Q: What does DFT (PBEsol) give for Ta2S5 (010) [#59] (slab thickness = 22.5 Å)?
A: The theoretical E_gap is 0.00 eV.

Q: What does HSE06 hybrid DFT give for Sn3WO8 [Immm]?
A: The theoretical E_gap is 0.00 eV.

Task: estimate the revPBE result for W3Nb (010) [#65] (slab thickness = 6.7 Å).
Answer: theoretical E_gap 0.00 eV

Task: estimate the HSE06@PBE result for Al2GaP2As [#156].
Answer: theoretical E_gap 2.06 eV

Q: What does r2SCAN meta-GGA give for MoHfN2O2 (110) [#12] (slab thickness = 3.7 Å) (remark: doubtful: the cells may differ in a second way, such as a distortion that only some of them made, so their differences needn't come from the stated change)?
A: The theoretical E_gap is 1.87 eV.

Task: estimate the DFT (PBE) result for PbSnSeTe (100) [#129] (slab thickness = 6.6 Å).
Answer: theoretical E_gap 0.33 eV

Q: What does HSE06 hybrid DFT give for the (110) surface of InN [F-43m] (8.8 Å film)?
A: The theoretical E_gap is 1.19 eV.
As measured, bulk InN (zincblende, F-43m) has a band gap of 0.61 eV (direct).

Q: What does DFT-LDA give for a sheet of β-GaSe (3-layer)?
A: The theoretical E_gap is 1.28 eV.
When GaSe (P63/mmc) is measured, the band gap is 3.5 eV (film, doped, 1 layer, 77 K, scanning tunnelling spectroscopy).

Task: estimate the r2SCAN meta-GGA result for the (110) surface of PdNiSi2 [Pmm2] (6.8 Å film).
Answer: theoretical E_gap 0.00 eV

Q: What does HSE06@PBE give for CdMg2O3 (010) [#71] (slab thickness = 8.9 Å)?
A: The theoretical E_gap is 3.31 eV.

Task: estimate the DFT (PBE) result for B6N3As2P [#157] (remark: doubtful: the gap is so narrow that the bands may be crossed or inverted).
Answer: theoretical E_gap 0.09 eV

Task: estimate the DFT (PBEsol) result for a (110) film of AlAs (approx. thickness 14 Å, Sb instead of the outermost As).
Answer: theoretical E_gap 0.22 eV